Simulation summary

| compound | symmetry | system | method | result | experiment |
|---|---|---|---|---|---|
| Co2Ga2TiO8 | C2/m | - | r2SCAN+U | incompressibility 179 GPa | - |
| Pd2Si | I4/mmm | - | DFT (r2SCAN) | density 8.71 g cm⁻³; E_compound − E_competing phases 61 meV/atom; cohesive energy of the solid 4.91 eV atom⁻¹; electronic DOS g(EF) 0.36 per eV per atom | Pd2Si (hexagonal): density = 9.462 g/cm³ (large cell with 96 formula units, X-ray density) |
| SnSr3S4 | R3m, no. 160 | - | PBEsol-1/2 | DFT-1/2 band gap Eg (PBEsol functional) 1.90 eV | - |
| GaSCl | P2_13, no. 198 | - | Slack's formula on r2SCAN's elastic constants | Slack-model lattice thermal conductivity κL at room temperature 0.3 W/(m·K) | - |
| Cu | Fm-3m | - | DFT (r2SCAN) | degree of cancellation of the positive thermal expansivity contribution by negative-γ phonon modes at room temperature (r2SCAN meta-GGA) 0.00 %; mean linear thermal expansion coefficient at room temperature within the full quasi-harmonic approximation (r2SCAN) 16.1 ×10⁻⁶ K⁻¹; thermal stress σth per kelvin on Si (α from r2SCAN) 2.85 MPa/K | linear thermal expansion coefficient = 16.5 10⁻⁶/K (298 K, CRC Handbook value) |
| hexagonal Laves phase Co2Mg | - | - | DFT (r2SCAN) | maximum atomic magnetic moment μ_max 1.89 μ_B; μ_0M_s 0.96 T; abs(P(EF)) 62 %; energy change from FM to the most stable non-FM ordering 67 meV per magnetic atom | - |
| Bi6Ba2O8Se3 | P-4m2, no. 115 | (1 1 3) face | r2SCAN+rVV10 | E_surf 0.58 J/m2 | - |
| Ti2NiO5 | C2/c, no. 15 | - | r2SCAN+U | shear modulus 85 GPa; Young's modulus of elasticity 223 GPa | - |